Computed values

monoclinic GaV2O5 (Cc, No. 9) was studied in r²SCAN+U, where its density equals 5.14 g/cc and its decomposition energy (negative if stable) equals 20 meV/atom. Within r²SCAN+rVV10, BaNiO2 (Cmcm) is found to have a density of 6.14 g/cc, a decomposition energy (negative if stable) of -68 meV/atom and an E_coh of 5.32 eV atom⁻¹. orthorhombic KPdF3 (Pnma, No. 62) was studied in HSE06, where its calculated minimum vertical gap between the valence and conduction bands equals 3.93 eV, its density equals 4.33 g/cc and its decomposition energy (negative if stable) equals -4 meV/atom. Experiment gives it a density of 4.4 g/cm³ (orthorhombic, GdFeO3 type, calculated from X-ray cell). Within r²SCAN with spin-orbit coupling, hexagonal Ba2SrAg3P3 (P-62m, No. 189) is found to have a r²SCAN spin-splitting energy ΔE at the VBM of 0.000 meV, a valence-band-edge Rashba constant calculated with r²SCAN of 0.00 eV Å, a r²SCAN spin-splitting energy ΔE at the CBM of 10 meV, a Rashba parameter at the conduction band minimum (r2SCAN) of 0.15 eV Å and a uniaxial spin fraction at the CB edge (r2SCAN) of 66 %. Within HSE06, monoclinic ordered Ga0.5Al0.5BO3 (P2/c, No. 13) is found to have a formation energy of -2.52 eV atom⁻¹. Within r²SCAN+U, monoclinic MgFeOF3 (Cc, No. 9) is found to have a net magnetic moment μ of 0.00 μB per atom. Within r²SCAN, monoclinic RaNiMn2O6 (Cm, No. 8) is found to have a volume per atom of 13.7 Å³ per atom. rhombohedral Na2Ca2NCl3 (R-3m, No. 166) was studied in r²SCAN, where its compression modulus equals 46 GPa. Within r²SCAN, rhombohedral Mg2ScOsO6 (R3, No. 146) is found to have a density of 5.82 g/cc and an E_coh of 5.80 eV atom⁻¹. Within r²SCAN, rhombohedral CsAgF6 (R-3, No. 148) is found to have a density of 4.21 g/cc, a decomposition energy (negative if stable) of -40 meV/atom and an E_coh of 2.63 eV atom⁻¹. Within r²SCAN+U+rVV10, tetragonal RbCrCl3 (I4/mcm, No. 140) is found to have a formation energy of -1.75 eV atom⁻¹. Within optB86b-vdW, simple cubic phosphorus is found to have a volume per atom of 14.7 Å³ per atom. Experiment gives P (Cmce) a volume of 19.03 Å³/atom (293 K, diffraction). Within r²SCAN, trigonal Zn2Mn7S9 (P3m1, No. 156) is found to have a formation energy of -1.08 eV atom⁻¹. Within r²SCAN+rVV10, rhombohedral Ta4As3Te2 (R3m, No. 160) is found to have a formation energy of -0.55 eV atom⁻¹. Within r²SCAN, VOs2 (Pnma) is found to have a density of 17.17 g/cc, an E_coh of 7.10 eV atom⁻¹ and a N(E_F) of 0.595 per eV per atom. claudetite I (arsenic trioxide) was studied in HSE06+D3, where its calculated VBM–CBM gap equals 5.04 eV. As measured, it has a band gap of 4.0 eV (monoclinic).